* (100) Pt2GeSi surface (Pmn21, no. 31), 7.3 Å film: GGA-PBEsol work function Φ 4.87 eV
* zinc-blende InSb (F-43m), (110) surface, 11.4 Å film: PBE+D2 ionization potential (IP) 4.50 eV [measured: ionisation energy 4.77 eV (single crystal, (110) face, photoelectric threshold)]
* GaSc5N6 (P-3m1, no. 164), titanium incorporated on the scandium sublattice (Ti_Sc) (site 3 of 3), 1 in 20: PET-OMat-S (machine-learned potential) substitution energy 0.30 eV
* InGaAlAs3 (P3m1), Zn substituting for Al, 11.1% Zn: GGA-PBE lattice parameter along the a axis 4.153 angstrom, unit-cell edge length c 10.24 angstrom, mean dopant-site bond length (CN = 4) 2.499 angstrom, atomic volume change ΔΩ/Ω0 -0.376 %
* Si3Ge3N8 (R3), neutral Ge-on-Si antisite, 28-atom cell: GGA-PBEsol calculated largest energy gap near the Fermi level 2.948 eV, calculated energy of the lowest unoccupied state relative to the highest occupied state 2.948 eV
* ZnBaAsF (P4/nmm, no. 129), neutral zinc vacancy defect (Vac_Zn), 32-atom cell, from the pure elements: GGA-PBE (remark: doubtful: it includes the strain energy of another functional's geometry) E_form 1.78 eV
* MgSiO3 (C2/m, no. 12): MACE-MPA-0 (machine-learned potential) average volume per atom 10.4 A^3/atom [measured: MgSiO3 (Pbca): volume 10.40 Å³/atom (diffraction)]
* (11-20) SnGaAg2 surface (P-6m2, no. 187), 6.5 Å film: GGA-PBEsol (remark: doubtful) DOS within ~0.2 eV of EF 0.332 states/eV per atom
* (110) GeSiO4 surface (C2221, no. 20), 15.2 Å film: vdW-DF2 (remark: doubtful: it includes the strain energy of another functional's geometry) surface formation energy 1.17 J/m²
* (100) Nb2AsP surface (Imm2, no. 44), 6.7 Å film: optB88-vdW DOS within ~0.2 eV of EF 0.663 states/eV per atom
* Pb2TeSe (P4/mmm, no. 123): LDA (remark: doubtful) Voigt–Reuss–Hill shear modulus 30.35 GPa, Hill-averaged Young's modulus 76.72 GPa, polycrystalline Poisson's ratio ν (Hill average) 0.264
* AuHO2 (Pmn21, no. 31), two-dimensional (2D) nanosheet, 5 layers: LDA (remark: doubtful) ionization potential (IP) 6.69 eV
* (11-20) Cd3SeTe2 surface (P3m1, no. 156), 9.2 Å film: revPBE+D3 (remark: doubtful: it includes the strain energy of another functional's geometry) surface formation energy 0.39 J/m²
* (100) BSbO4 surface (I-4, no. 82), 4.8 Å film: rSCAN ionization potential (IP) 6.62 eV
* HfScB4 (Immm): GGA-PBEsol bulk modulus B0 235 GPa
* t-SnBaF4, two-dimensional (2D) nanosheet, 2 layers: PBE0@PBE electron affinity χ 1.49 eV